cubic perovskite BaZrO₃
functional: r2SCAN
hole self-trapping energy: 0.35 eV
depth of the self-trapped hole's level: 1.35 eV

RbInO (001) surface [C2/m, #12]
functional: r2SCAN+rVV10
semilocal ionisation energy: 1.98 eV
semilocal electron affinity: 1.09 eV

H|Ge1Si1|Br at +1.5% strain with 20×10¹² holes per cm²
functional: VASP (PBE, rigid bands)
Stark shift of the gap: 2 meV

BaSi₂O₅ (010) surface [Pmn2₁, #31]
functional: r2SCAN+rVV10
ionization potential: 5.03 eV

NaCuO₂ [C2/m, #12]
functional: r2SCAN+rVV10
formation energy: -1.20 eV/atom

PrNiGe [P4/nmm]
functional: r2SCAN
volume: 20.3 Å³/atom

ThAuSi (202̄1) surface [P6̄m2, #187]
functional: r2SCAN
surface energy: 1.51 J/m2

LaPtH (010) surface [Cmcm, #63]
functional: r2SCAN+rVV10
surface energy: 1.11 J/m2

cubic GaN, doped with 10^18 cm⁻³ Mg, grown at 900 °C with anion share 1
functional: our DFT code (r2SCAN)
Fermi level at 300 K: 0.136 eV

Al-doped 4H-SiC (N_Al = 10^17.55 cm⁻³, T_growth = 1500 °C, anion share = 0.8)
functional: our DFT code (r2SCAN)
remark: in holes, at the solubility limit
log10 of the doping limit per cm³: 19.23

ThAs [Fm-3m], (100) surface
functional: PBE
surface energy: 0.78 J/m2

ScOF [Fddd, #70]
functional: r2SCAN
volume: 12.3 Å³/atom
experimental value: ScOF (P21/c): volume = 11.46 Å³/atom (diffraction)